Simulation summary

crystal & symmetry & system & theory & remark & result & lab value \\
\hline
zinc-blende AlP & F-43m, cubic & neutral Al-site vacancy, 54 atoms per supercell & DFT-PBEsol & doubtful: the moment doesn't fit the electron count, so bands are partly filled on this k-mesh & net spin moment of the cell 1.25 μB; largest spin moment on one atom 0.123 μB & - \\
InSb3Se2Te4 & P1, triclinic & - & DFT (LDA) & doubtful & computed gap between filled and empty levels 0.058 eV & - \\
RbTiPBr2 & P-6m2, hexagonal & neutral antisite Br on the P sublattice, 35-atom supercell, elemental reference states & DFT (LDA) & doubtful: it includes the strain energy of another functional's geometry & formation energy -2.0 eV & - \\
Sn4SSe2Te & Pm, monoclinic & 2D form, 2-layer slab & DFT (LDA) & - & hole mass (harmonic mean over directions) 0.149 m_e & - \\
geikielite (MgTiO3) & R-3, rhombohedral & P replacing O, dopant: P, 16.7% & SCAN & - & net spin moment of the cell 1 μB; largest spin moment on one atom 0.372 μB & - \\
β-MnO2(100) surface & P4_2/mnm, tetragonal & 6.7 Å thick film & DFT-PBE & not the ground state & surface energy 0.9 J/m² & - \\
Pt4GeSi3 & Pm, monoclinic & - & DFT-PBEsol & - & lattice constant a 5.619 Å; lattice constant b 3.633 Å; lattice constant c 5.964 Å & - \\
Hg2SSe & Cm & (010) surface, 10.6 Å film & DFT-PBE & - & ionization potential 5.4 eV & - \\
C40 NbSi2 & P6222 & - & DFT-PBE & - & volume 15 Å³ per atom & volume = 14.60 Å³/atom (diffraction) \\
Bi3SbTe6 & Cm, monoclinic & 2D form, 2-layer slab & rVV10 & doubtful & electron affinity 4.5 eV & - \\
ZrTiSe4 & P2/m, monoclinic & - & PBE+D3(BJ) & - & density of states within about 0.2 eV of the Fermi level 0.212 states/eV per atom & - \\
CaCdF4 & P4/mmm, tetragonal & - & DFT-PBE & - & highest zone-centre vibration of the computed cell 378.0 cm⁻¹ & - \\
HfVTi2Si8 & Cm & - & DFT-PBEsol & - & formation energy -0.6 eV per atom & - \\
Sn2Se3S & R-3m & - & SevenNet-l3i5 (machine-learned potential) & - & volume 28 Å³ per atom & - \\
Al2Ga4P2As3Sb & Cm, monoclinic & - & GFN1-xTB (tight binding) & - & volume 23 Å³ per atom & - \\
hexagonal Na3Sb(0001) surface & P6_3/mmc, hexagonal & 9.5 Å thick film & DFT-r2SCAN & - & mean distance to the nearest neighbour 3.074 Å; distance between the film's outermost nuclei 7.605 Å; shortest distance between two atoms 3.072 Å & - \\